Formula, Space group, System, Theory, Remark, Result, measured
MoV, Pm3̄m, -, rSCAN, -, DOS near EF (about ±0.4 eV) 0.827 states/eV per atom; enthalpy of mixing ΔH_mix with respect to pure Im3̄m molybdenum and Im3̄m vanadium -133.2 meV/atom, -
ordered Sr₀.₇₅Ca₀.₂₅Se, Cmmm, -, SCAN+rVV10, -, ΔHf -2.32 eV atom⁻¹, -
ordered Hg₀.₂₅Cd₀.₇₅O, Pmmm, -, PET-OMat-S (machine-learned potential), -, lowest zone-centre optic mode frequency (negative when imaginary) 59.94 1/cm, -
ClCsHORb, P1, +1.5% biaxial strain in the (001) plane, r2SCAN meta-GGA, doubtful, shortest Cl–X distance (X in the first shell) 2.949 Å; maximum first-shell bond length around chlorine 2.949 Å, -
Al₂BInN₄, P4̄2m, +3% biaxial strain in the (001) plane, HSE03, -, theoretical direct band gap 2.731 eV, -
1T-silicon ditelluride, -, "+2% uniaxial strain along [11-20], other dimensions held", DFT-LDA, -, theoretical Eg 0.00 eV, -
rock-salt gallium(III) nitride, Fm3̄m, -2% biaxial strain in the (111) plane, PET-OMat-S+D3(BJ) (machine-learned potential), without LO-TO splitting, highest optical phonon frequency at Γ 273 1/cm, unstrained GaN (F-43m): highest zone-centre phonon = 552 cm⁻¹
CdHfN₂, I4̄2d, -, r2SCAN meta-GGA, -, crystal density 8.522 g/cc; average nearest-neighbor distance 2.110 Å; lattice parameter a 5.027 Å; cell length c 9.836 Å; mean distance between the cadmium site and the 4 closest atoms 2.283 Å, -
ordered CdNSe₁.₅S₁.₅, P1, -, r²SCAN+D3(BJ), -, crystal density 4.965 g/cc; average nearest-neighbor distance 1.932 Å; lattice parameter a 5.926 Å; b-axis lattice constant 5.934 Å; cell length c 7.266 Å; nearest-neighbor distance averaged over Se atoms 1.879 Å, -
B2 RhAl, Pm-3m, -1% uniaxial strain along [110], vdW-DF-cx, -, lowest zone-centre optic mode frequency (negative when imaginary) 283.5 1/cm, -
2H-tin(IV) sulfide, P3̄m1, +1.5% shear strain between [1-100] and [0001], r²SCAN+D3(BJ), -, average nearest-neighbor distance 2.568 Å; shortest S–X distance (X in the first shell) 2.568 Å; maximum first-shell bond length around sulfur 2.571 Å, -
BaGa₂MgZn, I4̄m2, -, r2SCAN meta-GGA, -, volume per atom 23.7 Å^3/atom, -
BiCaS₃, C2/m, -, PET-OMAD-S (machine-learned potential), -, lowest zone-centre optic mode frequency (negative when imaginary) 33.93 1/cm, -
Cd3ZnO4, P-43m, +0.5% biaxial strain in the (110) plane, r2SCAN meta-GGA, -, volume per atom 15.1 Å^3/atom, -
ordered CdSi₀.₅Ge₀.₅P₂, I4̄, -, r2SCAN meta-GGA, -, electron band mass 0.26 mₑ, -
Au₃GeMg₃, R3̄m, -, HSE06 hybrid DFT, without LO-TO splitting, highest optical phonon frequency at Γ 283 1/cm, -